triclinic MgLiCuGeSTe3 (P1) by HSE06 => V/N 26.8 Å^3/atom
orthorhombic SbAl4PAs4 (Imm2) by PET-OMAD-S (machine-learned potential) => V/N 24.1 Å^3/atom
trigonal Fe3Co2 (P-3m1) by MEAM (force field) => V/N 13.0 Å^3/atom
trigonal BeCd5O6 (P3m1) by PBEsol => V/N 14.7 Å^3/atom
PdPtNi6 (P-6m2), spins ferromagnetic by PBEsol => V/N 11.6 Å^3/atom
orthorhombic NbPd2 (Immm) by PET-OMat-S (machine-learned potential) => V/N 16.0 Å^3/atom
Sc3InAlN5 (R3m), at 4 GPa by r2SCAN => V/N 10.9 Å^3/atom
tetragonal VRe7 (P4/mmm) by HSE06 => V/N 14.4 Å^3/atom
rhombohedral RbK4CuSb2 (R-3m) by r2SCAN => V/N 36.5 Å^3/atom
84R-SiC by PBEsol => V/N 10.3 Å^3/atom [expt.: volume 10.34 Å³/atom (diffraction)]
orthorhombic MoRh (Pmma) by r2SCAN => V/N 14.5 Å^3/atom
rhombohedral CsLaSTe (R3m), -1.2% (0001) biaxial strain by CHGNet 0.3.0 (machine-learned potential) => V/N 37.4 Å^3/atom